Computed values

| Crystal | Symmetry | Case | Theory | Theoretical Eg [eV] | observed |
|---|---|---|---|---|---|
| BaSn3O4 | - | sheet | HSE06 | 2.4 | - |
| cobalt(II) selenide | P63/mmc, #194 | uniaxial [0001] strain of +1.5% | r2SCAN | 0.0 | - |
| yttrium tantalate | P-4m2, #115 | at a pressure of 3 GPa | GW (G0W0@PBE) | 3.7 | YTaO4 (phase not stated) at ambient pressure: optical gap = 5.1 eV (absorbance spectrum) |
| Al2BAs3 | P3m1, #156 | same cell size and shape as Ga2BAs3 | HSE06 | 1.0 | - |
| SrSnSe2 | Imma | - | PBE0@PBE | 1.3 | - |
| alpha-lithium gallate | - | - | GW (G0W0@PBE) | 6.1 | LiGaO2 (Pna21): band gap = 5.6 eV (powder, optical band gap) |
| 4H-tin disulfide | P63mc, #186 | - | PBE+D3(BJ)+SOC | 1.1 | band gap = 2.22 eV (4-layer polytype, optical absorption) |
| AuSn8Sb | C222, #21 | - | PBE | 0.0 | - |